With HSE03, we obtain for Ti2AlRuN4 (space group P-6m2) a volume of 9.4 Å³ per atom. Calculations on Ti5ZnTl2 (space group I4/mmm) with DFT (PBEsol) yield a volume of 17.5 Å³ per atom. Calculations on MgVIr4Ga2 (space group P4/mmm) with BEEF-vdW yield a volume of 14.4 Å³ per atom. With r2SCAN-L, we obtain for YPdGa (space group P-62m) (-2.4% biaxial strain in the (0001) plane) a volume of 19.3 Å³ per atom. With DFT (PBEsol), we obtain for rock-salt NiO (no spin) a volume of 8.6 Å³ per atom. In experiments on NiO (Fm-3m), the volume is 9.12 Å³/atom (diffraction). Calculations on Ga2AlAs3 (space group Cmc21) (Cmc21 order with 33% unlike pairs) with DFT (r2SCAN) yield a volume of 22.8 Å³ per atom. Calculations on W2MoS5Te (space group P3m1) with rVV10 yield a volume of 19.7 Å³ per atom. With DFT (r2SCAN), we obtain for Y2Ni2CGe2 (space group C2/m) (at 4 GPa) a volume of 15.7 Å³ per atom. Calculations on Cd3BeS2Te2 (space group Pm) (+0.75% biaxial strain in the (001) plane) with hybrid DFT (HSE06) yield a volume of 27.2 Å³ per atom. Calculations on CdTiBr6 (space group R-3) with vdW-DF-cx yield a volume of 27.1 Å³ per atom. With DFT (r2SCAN), we obtain for CrCo3S4 (space group P-43m) (-1% biaxial strain in the (001) plane) a volume of 16.2 Å³ per atom. Calculations on Ru3Ir (space group Pmm2) with DFT (PBEsol) yield a volume of 13.5 Å³ per atom. With hybrid DFT (HSE06), we obtain for PuSn (space group Fm-3m) (remark: not the ground state) a volume of 32.9 Å³ per atom. Calculations on Ag2HgZrS2Te2 (space group C2) with DFT (PBEsol) yield a volume of 27.8 Å³ per atom. Calculations on Mn2Fe3Pd2Ni3 (space group P4/mmm) with DFT (PBEsol) yield a volume of 12.1 Å³ per atom. With DFT (PBEsol), we obtain for RuBiO3 (space group Pm-3m) a volume of 12.1 Å³ per atom. With MACE-MPA-0 (machine-learned potential), we obtain for PtNi3Ge4 (space group Pm) (+3% uniaxial strain along [010]) a volume of 14.7 Å³ per atom. Calculations on C5H5ClIN (space group P21/m) with r2SCAN+D3(BJ) yield a volume of 14.0 Å³ per atom. When C5H5ClIN (P21/m) is measured, the volume is 14.63 Å³/atom (295 K, diffraction). Calculations on C13H10N4Te5 (space group C2) (-1.5% biaxial strain in the (010) plane) with HSE06+D3 yield a volume of 15.0 Å³ per atom. Calculations on GaAl5P6 (space group P31m) with SevenNet-l3i5 (machine-learned potential) yield a volume of 20.9 Å³ per atom. Calculations on Ta2Cu (space group Fmmm) with MACE-MPA-0 (machine-learned potential) yield a volume of 16.4 Å³ per atom. Calculations on Au3Cu3Sn2 (space group Pmmm) with PET-OMat-S (machine-learned potential) yield a volume of 17.1 Å³ per atom. Calculations on CrAl3 (space group I4/mmm) with PET-OMat-S (machine-learned potential) (remark: not the ground state) yield a volume of 14.7 Å³ per atom. With DFT (PBEsol), we obtain for CdNi3O4 (space group Pm-3n) a volume of 9.8 Å³ per atom.